1. Cu3Au-type ScPt₃: r2SCAN meta-GGA formation energy -1.12 eV/atom [measured: formation enthalpy = -380 kJ/mol]
2. HoNi4Au (F-43m): r2SCAN meta-GGA formation energy -0.39 eV/atom
3. KTcO3 (Cmmm): r2SCAN meta-GGA formation energy -1.77 eV/atom
4. SrIn₂P₂ (P6₃/mmc): r2SCAN+rVV10 formation energy -0.78 eV/atom
5. Na₃C₂As (R3̄m): GGA-PBEsol formation energy -0.24 eV/atom
6. In3SnTe3I2 (P3m1): r2SCAN+rVV10 formation energy -0.46 eV/atom
7. TiSn₃Ge₄O₁₂ (P1̄): r2SCAN meta-GGA formation energy -1.84 eV/atom
8. magnesium fluoride (Pnma): r2SCAN+rVV10 formation energy -3.77 eV/atom [measured: MgF2 (P42/mnm): formation enthalpy = -1120 kJ/mol, or -3.87 eV/atom (298 K)]
9. Ca₇In₂O₁₀ (P1̄): r2SCAN meta-GGA formation energy -2.84 eV/atom
10. Ag6GaGe9As12 (I-4): r2SCAN meta-GGA formation energy -0.04 eV/atom
11. Y₁₂ScMg₄₅ (R3m): r2SCAN meta-GGA formation energy -0.07 eV/atom
12. Er4WN4 (P4/nmm): r2SCAN meta-GGA formation energy -1.80 eV/atom
13. ThPdIn (P6̄2m): r2SCAN meta-GGA formation energy -0.81 eV/atom
14. Ba₁₂TiO₈(O₂)₆ (P4/nmm): r2SCAN meta-GGA formation energy -2.49 eV/atom
15. Ba3Ta4O12 (P4/mmm): r2SCAN meta-GGA formation energy -3.21 eV/atom
16. Ti8CuC3N4 (P4332): r2SCAN meta-GGA formation energy -1.27 eV/atom